Computed values

OsIn₂ in No. 70; MACE-MPA-0 (machine-learned potential); V/N: 18.5 Å^3/atom
AgCuBr₆ in No. 149; PET-MAD-S 1.6 (machine-learned potential); V/N: 26.1 Å^3/atom
Cu4Cd2Ge2SeSTe6 in Cm, +3% biaxial strain in the (001) plane; PET-MAD-S 1.6+D3(BJ) (machine-learned potential); V/N: 27.1 Å^3/atom
Cd₅ZnSSe₅ in No. 156, -1% biaxial strain parallel to (0001); SevenNet-0 (machine-learned potential); V/N: 28.0 Å^3/atom
Li₃AcAs₂ in No. 164; GGA-PBEsol; V/N: 19.9 Å^3/atom
Ru₂As₃P in No. 6, +1.2% biaxial strain parallel to (001); PET-OMAD-S (machine-learned potential); V/N: 16.3 Å^3/atom
HfPd₇ in No. 225; GGA-PBEsol; V/N: 15.0 Å^3/atom
hexagonal WC, +3% axial strain in the [112̄0] direction; SOGGA; V/N: 10.4 Å^3/atom; vs measured: unstrained WC (P-6m2): volume 10.38 Å³/atom (diffraction)